PBEsol+DMFT run on tetragonal TiWCu in P4/nmm, tetragonal finished: maximum dynamically screened moment of a d shell in the paramagnetic state = 0.083 μ_B, largest unscreened (instantaneous) d-shell local moment = 1.619 μ_B, effective mass enhancement = 1.080
HSE06+D3(BJ) run on tetragonal SiS2 in P4_2/nmc, tetragonal finished: mean atomic volume = 20.0 Å³ per atom; vs experimental value: SiS2 (I-42d): volume 21.34 Å³/atom (diffraction)
r2SCAN meta-GGA run on orthorhombic Al3GaInN5 in Imm2, orthorhombic, lattice fixed to that of Sc3GaInN5 finished: lowest ω_opt(Γ) (< 0 if imaginary) = -267.4 1/cm, mean electronic dielectric constant ε_∞ = 7.264, long-wavelength refractive index n_∞ averaged over polarisation directions = 2.695
r2SCAN meta-GGA run on trigonal Mg2Zn2SSe3 in P3m1, trigonal finished: computed bandgap = 2.16 eV
r2SCAN meta-GGA run on CuInSiS4 in I-4, on the lattice of CuInSiSe4 finished: lowest ω_opt(Γ) (< 0 if imaginary) = 68.76 1/cm, mean electronic dielectric constant ε_∞ = 6.274, long-wavelength refractive index n_∞ averaged over polarisation directions = 2.505
rVV10 run on tetragonal OsO4 in I-42m, tetragonal, external pressure of 2 GPa finished: computed lowest direct bandgap = 3.147 eV
AM05+U run on trigonal Cu3CdZn2O6 in P3m1, trigonal finished: DOS within ~0.4 eV of E_F = 0.409 states/eV per atom, spin polarization ratio near the Fermi energy = -56.84 %
GGA-PBEsol run on ZrSnO4 in Cmmm finished: lowest ω_opt(Γ) (< 0 if imaginary) = 118.3 1/cm, orientation-averaged phonon thermal conductivity at 300 K = 27.20 W/(m·K), Tr(κ_L)/3 at 300 K with zero isotopic mass variance = 27.94 W/(m·K)
AM05 run on orthorhombic Sr2CdO3 in Imm2, orthorhombic, ε_biax = +2.4% in the (001) plane, all other strains zero finished: E(ε) − E(0) = 12.33 meV atom⁻¹, mean biaxial stress (tension positive) = 4.812 GPa
GGA-PBEsol run on cubic VCoSi in F-43m, cubic finished: c44 = 118.2 GPa, ν (Hill average) = 0.273, longitudinal wave speed c_L in a polycrystal = 7.776 km s⁻¹, polycrystalline shear wave velocity = 4.347 km s⁻¹, Debye temperature (elastic) = 615.1 K
r2SCAN meta-GGA run on cubic OsIr7 in Fm-3m, cubic finished: DOS within ~0.2 eV of E_F = 0.828 states/eV per atom
GGA-PBEsol run on monoclinic TaMoGe2Si2 in C2/m, monoclinic finished: bulk modulus = 187 GPa
GGA-PBEsol run on hexagonal Ti4MgC2P in P-6m2, hexagonal finished: lowest ω_opt(Γ) (< 0 if imaginary) = 103.8 1/cm, basal-plane resistivity due to electron-phonon scattering at 300 K = 22.66 μΩ cm, e-ph resistivity at 300 K (I ∥ c) = 94.08 μΩ cm, e-ph coupling constant = 0.360, 300 K electron mean free path = 4.653 nm
GGA-PBEsol run on monoclinic ScCuAl2 in C2/m, monoclinic finished: DOS within ~0.4 eV of E_F = 0.519 states/eV per atom, highest Γ-point phonon frequency of the simulation cell = 373.6 1/cm
HSE06 hybrid DFT run on rhombohedral NaGeAs in R3m, rhombohedral finished: computed bandgap = 0.78 eV
r2SCAN meta-GGA run on cubic TiPdAuIn in F-43m, cubic, lattice fixed to that of TiPdCuIn finished: ⟨d_NN⟩ = 2.732 angstrom, mean bond length between the Au site and its 8 nearest neighbours = 2.732 angstrom